Simulation summary

ThSi2-type YSi2 [#141] | PBEsol | volume: 19 Å³ per atom; vs expt.: YSi2 (P6/mmm): volume 17.53 Å³/atom (diffraction)